Computed values

TlAg3F6 in P21/c
functional: HSE06
calculated least direct gap: 1.80 eV

Ca2MgSn3Te6 in P-3m1
functional: HSE06+D3
calculated least direct gap: 1.24 eV
calculated band gap with spin-orbit coupling: 0.86 eV
density: 5.70 g/cm³
energy above competing phases: 57 meV/atom

Dy2O3 in Pnma
functional: HSE06
remark: 4f levels left out
calculated least direct gap: 4.16 eV
expt.: Dy2O3 (Ia-3): band gap = 4.9 eV (optical edge)

La2Po3 in R-3m
functional: HSE06
calculated least direct gap: 2.06 eV
calculated band gap with spin-orbit coupling: 0.97 eV

Sr5Ta4O15 in P-3m1
functional: HSE06
calculated least direct gap: 4.51 eV
calculated band gap with spin-orbit coupling: 4.39 eV
expt.: band gap = 4.75 eV (hexagonal, powder), band gap = 4.75 eV (powder)

CaMgAsI in P-3m1
functional: HSE06
calculated least direct gap: 3.23 eV

Ca3Mg5F16 in P2/c
functional: HSE06
calculated least direct gap: 9.35 eV

LuO(OH) in Pnma
functional: HSE06
calculated least direct gap: 5.57 eV

TiSn2O6 in P-421m
functional: HSE06
calculated least direct gap: 3.26 eV
calculated band gap with spin-orbit coupling: 3.27 eV
density: 6.14 g/cm³
energy above competing phases: 27 meV/atom

Rb2UBr6 in P21/c
functional: HSEsol
calculated least direct gap: 3.03 eV
density: 4.32 g/cm³
energy above competing phases: 6 meV/atom

Mg4InO4N in I4/m
functional: HSE06
calculated least direct gap: 4.27 eV
calculated band gap with spin-orbit coupling: 3.84 eV
density: 4.76 g/cm³
energy above competing phases: 157 meV/atom

Mg2S2Br3 in P-1
functional: HSE06
calculated least direct gap: 3.18 eV
calculated band gap with spin-orbit coupling: 3.10 eV

Cu3Ta6WO19 in P63/m
functional: r2SCAN
calculated least direct gap: 0.45 eV

Cs8(SH)4(SeH)3F in Pm
functional: HSE06
calculated least direct gap: 4.23 eV
calculated band gap with spin-orbit coupling: 4.18 eV

BiMgSbO6 in P42nm
functional: HSE06
calculated least direct gap: 1.86 eV

LaF3 in P63/mmc
functional: r2SCAN
calculated least direct gap: 6.84 eV
expt.: LaF3 (P-3c1): band gap = 9.7 eV

Al5As3S3 in P21
functional: HSE06
calculated least direct gap: 3.11 eV

Ca3Zn3Sb4 in I-43d
functional: HSE06
calculated least direct gap: 1.10 eV
calculated band gap with spin-orbit coupling: 0.79 eV

Ba2BiInSe5 in Cmc21
functional: HSE06
calculated least direct gap: 2.08 eV
calculated band gap with spin-orbit coupling: 1.64 eV
expt.: band gap = 1.4 eV

CrB2O6 in I-42m
functional: HSE06
calculated least direct gap: 2.53 eV

BaLa2ZnTe5 in I4/mcm
functional: HSE06
calculated least direct gap: 0.76 eV
calculated band gap with spin-orbit coupling: 0.71 eV
density: 6.19 g/cm³
energy above competing phases: 54 meV/atom

CaCN2 in R-3m
functional: HSE06
calculated least direct gap: 5.67 eV

AcB3C3 in Pm-3n
functional: HSEsol
calculated least direct gap: 2.85 eV
calculated band gap with spin-orbit coupling: 1.68 eV
density: 8.12 g/cm³
energy above competing phases: 277 meV/atom

Mg2CdTeSe2 in Cmc21
functional: HSE06
calculated least direct gap: 2.82 eV
calculated band gap with spin-orbit coupling: 2.63 eV

BeGaBr3 in P21/c
functional: HSE06
calculated least direct gap: 4.09 eV

epsilon-InSe
functional: HSE06
calculated least direct gap: 0.99 eV
calculated band gap with spin-orbit coupling: 0.96 eV
expt.: band gap = 1.31 eV (4 K, near-band-edge photoluminescence peak)

Gd2S3-type Y2O3 in Pnma
functional: HSE06
calculated least direct gap: 4.28 eV
expt.: Y2O3 (cubic bixbyite, Ia-3): optical gap = 5.71 eV (powder, diffuse reflectance)

YNbO4 in I41/amd
functional: r2SCAN
calculated least direct gap: 4.61 eV
expt.: YNbO4 (monoclinic fergusonite, C2/c): band gap = 4.55 eV (powder, UV-vis diffuse reflectance)

CsAlO2 in Fd-3m
functional: HSE06
calculated least direct gap: 6.23 eV

Cd3Zn7Al4Se15 in P1
functional: HSE06
calculated least direct gap: 2.80 eV

Ag2MoO5 in P-1
functional: r2SCANh
calculated least direct gap: 1.02 eV
density: 5.69 g/cm³
energy above competing phases: 117 meV/atom

Ba2MgTe3 in Pnma
functional: HSE06
calculated least direct gap: 2.24 eV
calculated band gap with spin-orbit coupling: 1.98 eV